Simulation summary

* triclinic CsGeTaS5 in P-1: r²SCAN atomic volume 27.6 A^3/atom
* zinc-blende magnesia, (110) face, atoms: as cut: r²SCAN semilocal ionization energy 5.78 eV, semi-local DFT electron affinity (EA) 1.45 eV; vs experiment: MgO (Fm-3m): ionisation energy 6.7 eV (MIES), electron affinity 1 eV
* orthorhombic GdAuGa2 in Cmcm: r²SCAN E_surf for the lowest-energy termination of the most easily formed face 0.93 J/m2, Φ (lowest-energy face, lowest-energy termination) 4.43 eV
* triclinic V2Si4O11 in P-1: r²SCAN+U (remark: the magnetic order is undecided) maximum local magnetic moment 1.46 μ_B, saturation magnetisation μ_0M_s 0.00 T, E(lowest non-FM order) − E(FM) 0.0 meV per magnetic atom
* monoclinic ZnAlGeAs3 in Cm: r²SCAN+rVV10 atomic volume 22.5 A^3/atom
* Sc15MnC8 in P3m1: r²SCAN formation energy -0.52 eV/atom
* MgZn3Se4 in I-42m: HSEsol calculated Eg 2.62 eV
* tetragonal In2SnTe in P4/nmm: r²SCAN+rVV10 density 6.67 g/cm³, energy above the lowest-energy combination of other phases 189 meV/atom, cohesion energy 2.85 eV/atom, N(EF) 0.39 per eV per atom
* SmFeSi in P4/nmm: r²SCAN atomic volume 19.0 A^3/atom
* tetragonal Ga4SnAs2S in I-42m, (110) face: r²SCAN+rVV10 surface energy γ 0.74 J/m2
* monoclinic GeSiTe3 in P21/c: HSE06 calculated Eg 1.68 eV
* tetragonal NaIn3As2Se2 in P-4m2: HSE06 calculated Eg 1.07 eV
* tetragonal Hf3Te in I-4: r²SCAN+rVV10 bulk modulus B0 126 GPa
* orthorhombic Y2AgTe in Cmcm: r²SCAN density 6.30 g/cm³, energy above the lowest-energy combination of other phases 16 meV/atom, cohesion energy 4.27 eV/atom, N(EF) 0.57 per eV per atom
* Ca2In in Pnma: r²SCAN+rVV10 elongation of the equilibrium morphology 1.01, Wulff shape flatness 1.07, dominant facet family's share of the equilibrium crystal shape (ECS) area 19 %, area-averaged γ of the equilibrium crystal shape (ECS) 0.79 J/m2, E_f of a 5 nm nanoparticle -0.272 eV/atom, Wulff shape sphericity Ψ 0.96
* pseudowollastonite-type SrGeO3 in C2/c: HSE06 calculated Eg 5.24 eV; vs experiment: band gap 5.2 eV (optical transmission)